In experiments on unstrained CuCrS2 (R3m), the volume is 16.35 Å³/atom (diffraction).
Q: What does DFT-PBEsol give for CuCrS2 (R3m, No. 160) (-2% equibiaxial strain in (0001))?
A: The volume per atom is 15.3 Å³/atom.

Q: What does PET-OMat-S (machine-learned potential) give for Mn2NiAuSb2 (R3m) (-0.5% biaxial strain in the (0001) plane)?
A: The volume per atom is 19.6 Å³/atom.

Q: What does PET-OMat-S (machine-learned potential) give for Rb5CuSe3 (P-62m, No. 189) ((11-20) biaxial strain, ε∥ = +3%, ε⊥ = 0)?
A: The lowest q = 0 optical phonon frequency ν_opt (minus sign if imaginary) is 31.68 cm⁻¹.

In the lab, unstrained LuAl2 (C15 (Cu2Mg type), Fd-3m) shows a band gap of 0 eV (a metal, no gap).
Task: estimate the DFT-PBEsol result for cubic Laves phase LuAl2 ((001) biaxial strain, ε∥ = +1.5%, ε⊥ = 0).
Answer: computed Eg 0.00 eV

Q: What does DFT (LDA) give for ThCr2Si2-type BaCo2As2 (I4/mmm, No. 139) (ferromagnetic order)?
A: The magnetization M is 0.19 μB per atom.

Task: estimate the SCAN result for Mg6SeTe5 (Cmmm) (+1.6% biaxial strain in the (001) plane).
Answer: computed Eg 0.93 eV

Q: What does DFT-PBEsol give for TiNb2TaSi4 (Pmm2, No. 25) (+1% uniaxial strain parallel to [100])?
A: The longest Si bond length in the first coordination shell is 2.961 Å and the ⟨ε⊥⟩ is -0.478 %.

Task: estimate the DFT-PBEsol result for TiC (P63/mmc) (on the lattice of TiN).
Answer: density of states at the Fermi level 0.260 states/eV per atom

Task: estimate the DFT-PBEsol result for L12 ScPt3 (Pm-3m, No. 221).
Answer: lowest q = 0 optical phonon frequency ν_opt (minus sign if imaginary) 126.0 cm⁻¹

Q: What does DFT-PBEsol give for Na3LiI4 (R-3m, No. 166)?
A: The computed minimum vertical band gap is 3.535 eV.

Task: estimate the DFT-PBE result for Fe3GeS4O (P-6m2, No. 187) (-1.2% equibiaxial strain in (0001)).
Answer: density of states within about 0.2 eV of the Fermi energy 0.852 states/eV per atom, electron spin polarization in an energy window around EF -26.24 %, largest on-site spin moment 3.085 Bohr magnetons, strain energy -0.852 meV per atom and average of the two in-plane principal stresses (tension taken as positive) 0.851 GPa

Task: estimate the DFT-PBEsol result for BaGaBO3F2 (P63/m, No. 176).
Answer: ΔHf -2.87 eV/atom

Task: estimate the PBE+D3(BJ) result for MgCdPI (P3m1) (+0.5% biaxial strain in the (0001) plane).
Answer: volume per atom 30.7 Å³/atom

Task: estimate the DFT-PBE result for CrFe3O6 (R3, No. 146).
Answer: ΔHf -1.43 eV/atom

Task: estimate the PET-MAD-S 1.6 (machine-learned potential) result for Ga4PAs3 (Amm2, No. 38).
Answer: K0 66 GPa

Task: estimate the HSE06+D3(BJ) result for InGa2Al2As5 (I-4m2, No. 119).
Answer: computed Eg 1.49 eV

In experiments on Bi2Te3 (R-3m), the band gap is 0.13 eV (298 K).
Q: What does rev-vdW-DF2 give for Bi2Te3 (R-3m, No. 166)?
A: The computed Eg is 0.30 eV.

Q: What does HSE06@PBE give for GeSiO4 (P321, No. 150) (under an applied pressure of 6 GPa)?
A: The computed Eg is 6.16 eV.

Task: estimate the PBE+D3(BJ) result for HfSnS2Se2 (P2/m, No. 10) (-0.5% equibiaxial strain in (100)).
Answer: cell length a 5.955 Å, cell length b 3.676 Å, c 6.523 Å, mass per unit volume 6.048 g/cc, average nearest-neighbor distance ⟨dNN⟩ 2.608 Å and shortest Hf–neighbor distance in the first coordination shell 2.543 Å

Q: What does rigid-ion Morse (force field) give for Zn2SnO4 (Pbam, No. 55) (+0.5% equibiaxial strain in (001))?
A: The volume per atom is 11.4 Å³/atom.

Q: What does PET-OMAD-S (machine-learned potential) give for ScAs (Fm-3m, No. 225) (with the lattice vectors of ScP)?
A: The Hill shear modulus is 60.68 GPa, the polycrystalline Young's modulus (Hill) is 156.9 GPa, the C11 is 305.1 GPa, the C12 is 36.85 GPa, the C44 is 33.37 GPa and the Poisson's ratio νH in the Hill approximation is 0.293.

Q: What does PET-OMat-S (machine-learned potential) give for Mg4S2SeTe (P3m1, No. 156) (-1.5% equibiaxial strain in (0001))?
A: The volume per atom is 26.2 Å³/atom.

Q: What does DFT-PBEsol give for KCo2SbAs (I4mm, No. 107) (-2.25% uniaxial strain parallel to [001])?
A: The cell length a is 3.810 Å, the c is 13.95 Å, the mass per unit volume is 5.798 g/cc, the average nearest-neighbor distance ⟨dNN⟩ is 2.520 Å, the shortest Sb–neighbor distance in the first coordination shell is 2.467 Å and the longest Sb bond length in the first coordination shell is 2.467 Å.

Task: estimate the DFT-PBE result for Mg2SSe (P3m1, No. 156).
Answer: computed Eg 2.72 eV